With r2SCAN+U+rVV10, we obtain for Co(CO<sub>3</sub>)F (P2/c) a volume of 10.1 A^3/atom. Calculations on TaSiN<sub>3</sub> (Pca2<sub>1</sub>) with r2SCAN yield a net magnetization of 0.00 μB/atom. Calculations on Sn<sub>2</sub>TaO<sub>6</sub> (P2/c) with r2SCAN+rVV10 yield a volume of 12.4 A^3/atom. Calculations on Rb<sub>2</sub>CaSc<sub>2</sub>Te<sub>5</sub> (R3m) with r2SCAN yield a volume of 34.4 A^3/atom. Calculations on GaSn<sub>4</sub>Sb (P6<sub>3</sub>mc) with r2SCAN+rVV10 yield a volume of 32.8 A^3/atom. Calculations on Fe<sub>3</sub>H (P4/nmm) with r2SCAN yield a net magnetization of 1.95 μB/atom. With r2SCAN, we obtain for La<sub>2</sub>AlO<sub>4</sub> (I4/mmm) a K<sub>0</sub> of 176 GPa. With r2SCAN, we obtain for Mn3N (P6322) a volumetric mass density of 6.29 g/cm3, a signed distance to the hull of all other phases (positive above) of 45 meV per atom, a cohesive energy E<sub>c</sub> of 3.95 eV per atom and a DOS at E<sub>F</sub> of 0.46 per eV per atom. Calculations on MnAlZrO<sub>5</sub> (Cmc2<sub>1</sub>) with HSE06 yield a volume of 11.7 A^3/atom. With r2SCAN, we obtain for Ag<sub>3</sub>HSe<sub>2</sub>O<sub>8</sub> (P-1) a K<sub>0</sub> of 27 GPa. With r2SCAN, we obtain for Mn<sub>9</sub>Ga<sub>5</sub>Al<sub>2</sub> (P4/mmm) a maximum atomic magnetic moment μ<sub>max</sub> of 3.85 μ_B, a saturation magnetization of 0.00 T, an absolute spin polarisation at the Fermi level of 0.00 % and an energy gain of the FM state over the most stable alternative spin configuration of -73 meV per magnetic atom. Calculations on RbSnSb (P63mc) with r2SCAN yield a volumetric mass density of 4.60 g/cm3, a signed distance to the hull of all other phases (positive above) of -30 meV per atom and a cohesive energy E<sub>c</sub> of 2.60 eV per atom. With r2SCAN+rVV10, we obtain for Mg<sub>3</sub>WP<sub>4</sub> (Pca2<sub>1</sub>) a volume of 17.3 A^3/atom. With r2SCAN, we obtain for the (0001) surface of Co15Ni2Pd (P-31m) an E<sub>surf</sub> of 2.00 J/m2. With r2SCAN+U, we obtain for infinite-layer CaCuO<sub>2</sub> a calculated E<sub>g</sub>^dir of 1.50 eV. Calculations on Y<sub>2</sub>BiCl (P6<sub>3</sub>/mmc) with r2SCAN yield a K<sub>0</sub> of 55 GPa. In experiments on KClO3 (P21/m), the formation enthalpy is -397.7 kJ/mol (298.15 K, National Bureau of Standards evaluation of thermochemical measurements). With r2SCAN, we obtain for KClO3 (I-43m) an E<sub>f</sub> of -0.84 eV per atom. Calculations on the (110) FeNiAs surface (P4/nmm) with r2SCAN yield an E<sub>surf</sub> of 0.69 J/m2. With r2SCAN+rVV10, we obtain for Y3RuSb4 (R-3m) (no spin) a volumetric mass density of 6.86 g/cm3, a cohesive energy E<sub>c</sub> of 4.86 eV per atom and a DOS at E<sub>F</sub> of 0.315 per eV per atom. Calculations on MgGa<sub>2</sub>GeN<sub>4</sub> (I-42m) with r2SCAN yield a calculated band gap of 2.62 eV. Calculations on BaMn<sub>3</sub>Se<sub>4</sub> (Cmc2<sub>1</sub>) with r2SCAN yield a maximum atomic magnetic moment μ<sub>max</sub> of 4.30 μ_B, a saturation magnetization of 0.00 T and an energy gain of the FM state over the most stable alternative spin configuration of -109 meV per magnetic atom. With PBEsol, we obtain for BaNiSi<sub>2</sub>O<sub>6</sub> (I4/mmm) an E<sub>f</sub> of -2.53 eV per atom. With r2SCAN, we obtain for TiMo<sub>2</sub>Fe (F-43m) an E<sub>f</sub> of -0.01 eV per atom. With r2SCANh, we obtain for Ba<sub>13</sub>Se<sub>9</sub>S<sub>3</sub> (R3) a volume of 37.2 A^3/atom.